Calculated properties

Within GFN1-xTB (tight binding), tetragonal Sn2GeSi in P-4m2 is found to have a K_0 of 66 GPa.

tetragonal Al2GaIn2P5 in I-4m2 (+0.75% shear strain between [110] and [001]) was studied in r²SCAN, where its frequency of the lowest Γ-point optical mode (negative values denote imaginary frequencies) equals 61.69 1/cm, its mean electronic dielectric constant ε_∞ equals 8.588 and its orientationally averaged refractive index in the long-wavelength limit equals 2.930.

Within HSE06, hexagonal RhSrP in P-6m2 is found to have a calculated bandgap energy of 0.00 eV.

Within AM05, orthorhombic Al5PtTaTi in Pmm2 is found to have a ΔE_f of -0.48 eV atom⁻¹.

Within r2SCAN+rVV10, orthorhombic PbSi2CGe2 in Imm2 is found to have a density of states within about 0.2 eV of the Fermi energy of 0.343 states/eV per atom.

Within LDA, rhombohedral CaMgO2 in R-3m (-2.4% biaxial strain in the (0001) plane, other dimensions held) is found to have an energy relative to the unstrained structure of 14.32 meV atom⁻¹ and an avg. in-plane stress (+ = tension) of -9.028 GPa.

Within HSE06, monoclinic GaInPSb in P2_1/m (on the lattice of InAlPSb) (remark: without LO-TO splitting) is found to have a highest phonon wavenumber at q = 0 (without LO–TO splitting) of 331 1/cm.

Within HSE06, cubic MgO2 (-1.5% uniaxial strain along [001]) (remark: without LO-TO splitting) is found to have a highest phonon wavenumber at q = 0 (without LO–TO splitting) of 986 1/cm.

Within PBEsol, tetragonal GaInSb2 in P4/nmm is found to have a volume per atom of 25.0 Å^3/atom.

Within PBEsol, GeSb2Se2Te2 in R-3m (+2% biaxial strain in the (10-10) plane, other dimensions held) is found to have a calculated bandgap energy of 0.00 eV.

Within LDA, tetragonal Al5RhCa in P4/mmm is found to have a volume per atom of 17.5 Å^3/atom.

Within PBEsol, orthorhombic SnCu2Ag in Ama2 (remark: without LO-TO splitting) is found to have a highest phonon wavenumber at q = 0 (without LO–TO splitting) of 201 1/cm.

cubic AuNb3 in Pm-3n was studied in WC, where its density of states within about 0.2 eV of the Fermi energy equals 1.425 states/eV per atom.

tetragonal PdRhTi4 in P4/mmm (-1% biaxial strain in the (001) plane) was studied in OFR2, where its volume per atom equals 15.3 Å^3/atom.

Within PBEsol, hexagonal TaScB4 in P6/mmm is found to have a ΔE_f of -0.95 eV atom⁻¹.

trigonal Zr2SSe3 in P-3m1 was studied in LDA, where its ΔE_f equals -1.43 eV atom⁻¹.

Zn3Ga5 in R-3m was studied in M11-L, where its density of states within about 0.2 eV of the Fermi energy equals 0.333 states/eV per atom.

Within PET-OMAD-S (machine-learned potential), tetragonal Pd3YP in I4mm is found to have an elastic stiffness constant C44 of 43.79 GPa, a Poisson's ratio (Voigt–Reuss–Hill average) of 0.361, a speed of sound (longitudinal, polycrystalline) of 4.832 km s⁻¹, an aggregate shear-wave velocity V_S of 2.256 km s⁻¹ and a θ_D from the mean sound velocity of 294.7 K.

Within TM, cubic Zn3BeTe4 in P-43m is found to have a calculated min. direct gap of 2.063 eV.

Experimentally, AlNi (Pm-3m) has a Poisson's ratio of 0.307. Within r²SCAN, cubic AlNi in P2_13 is found to have a Poisson's ratio (Voigt–Reuss–Hill average) of 0.272, a speed of sound (longitudinal, polycrystalline) of 7.006 km s⁻¹, an aggregate shear-wave velocity V_S of 3.921 km s⁻¹ and a θ_D from the mean sound velocity of 567.9 K.

rhombohedral Pt2Nb3V3 in R32 was studied in BLYP (remark: doubtful: it includes the strain energy of another functional's geometry), where its ΔE_f equals -0.36 eV atom⁻¹.

tetragonal Al4Ir5Ge in P4/mmm (-2% uniaxial strain along [110]) was studied in HSE06 (remark: doubtful), where its energy relative to the unstrained structure equals 5.259 meV atom⁻¹.

Within HSEsol, Ti4ZnAlN2 in P-6m2 is found to have a density of states within about 0.2 eV of the Fermi energy of 0.280 states/eV per atom.

Within r²SCAN, tetragonal CdBeGe2P4 in I-4 is found to have a calculated min. direct gap of 1.532 eV.

hexagonal GaInSSe in P6_3mc was studied in r²SCAN, where its m_h* (harmonic average over directions) equals 0.419 m0.

Within optB86b-vdW, Hf2NbN2 in R-3m is found to have a ΔE_f of -1.35 eV atom⁻¹.

hexagonal AlNbTi in P6_3/mmc was studied in HSE06 (remark: without LO-TO splitting), where its highest phonon wavenumber at q = 0 (without LO–TO splitting) equals 367 1/cm.

rhombohedral Ga4BAs5 in R3m (-0.5% uniaxial strain along [11-20]) was studied in r2SCAN+D4, where its volume per atom equals 20.6 Å^3/atom.

Within HSE06, tetragonal Li2KSeCl in I4mm is found to have a calculated bandgap energy of 3.69 eV.

HfSiC2 in P63mc was studied in MS2, where its m_h* (harmonic average over directions) equals 0.455 m0.

hexagonal Pd5Mn in P-62m was studied in PBEsol (remark: not the ground state; without LO-TO splitting), where its highest phonon wavenumber at q = 0 (without LO–TO splitting) equals 226 1/cm.

Within PBEsol, OsGa in Pm-3m is found to have a density of states within about 0.2 eV of the Fermi energy of 0.723 states/eV per atom and an average electron speed at the Fermi level of 6.324 10⁵ m/s.